Computed values

| compound | space group | case | theory | formation energy [eV per atom] | experiment |
|---|---|---|---|---|---|
| H5I3NP | #2 | - | r2SCAN | -0.3 | - |
| Bi2HgTe4 | P3m1 | - | r2SCAN+rVV10 | -0.2 | - |
| ClCrMnS2 | #62 | - | r2SCAN+rVV10 | -1.1 | - |
| DyInPt2 | #225 | - | PBE | -0.9 | - |
| Cs7F11Mn2 | #139 | - | r2SCAN+U | -3.0 | - |
| Au2GaMg2 | #164 | - | r2SCAN | -0.5 | - |
| Au2CaF8 | #87 | - | r2SCAN | -2.0 | - |
| Cs2F6FeK | #123 | - | r2SCAN+U | -2.9 | - |
| CuPdSn | #216 | - | r2SCAN | -0.1 | - |
| AlNi2Si | #225 | - | r2SCAN | -0.5 | - |
| O6Os2Sc | #12 | - | r2SCAN | -1.8 | - |
| Al2Se3 | #9 | - | PBE | -0.8 | formation enthalpy = -566.9 kJ/mol (monoclinic, 298.15 K) |
| Cu2P2O7 | C2/m | - | PBEsol | -1.6 | - |
| B4 MgS | - | - | r2SCAN+rVV10 | -1.6 | MgS (Fm-3m): formation enthalpy = -346 kJ/mol (298.15 K) |
| CdI2-type Br2Fe | - | - | PBE | -0.4 | formation enthalpy = -249.8 kJ/mol (298 K) |
| AgScTe2 | #122 | - | HSE06 | -0.8 | - |
| CaIrO4 | #13 | - | r2SCAN | -1.6 | - |
| H3La2O2Pt | #12 | - | r2SCAN | -2.0 | - |
| F6MgPb2 | #139 | - | r2SCAN | -3.0 | - |
| Cs2F6Zr | #164 | - | r2SCAN0 | -3.8 | - |
| Ga2Li5 | #12 | - | r2SCAN | -0.3 | - |
| LiCu2O3 | C2/m | - | r2SCAN | -1.1 | - |
| MnNiS2 | #164 | - | r2SCAN | -0.8 | - |
| Cs2MnPF | P4/nmm | - | r2SCAN | -1.5 | - |
| Mg2Si | #189 | - | PBE | -0.1 | Mg2Si (Fm-3m): formation enthalpy = -67 kJ/mol, or -0.23 eV/atom |
| ClF5 | #79 | - | r2SCAN+rVV10 | -0.7 | - |
| CdI3Li | #160 | no spin | r2SCAN+rVV10 | -0.9 | - |
| B2TaW3 | #42 | - | r2SCAN | -0.4 | - |
| Fr4TlIBr4 | Cm | - | r2SCAN+rVV10 | -1.7 | - |
| CrK3O4 | #121 | - | r2SCAN | -2.0 | - |
| PdSbU | #186 | - | r2SCAN+rVV10 | -0.7 | - |
| NiSn2Zr6 | #189 | - | r2SCAN | -0.5 | - |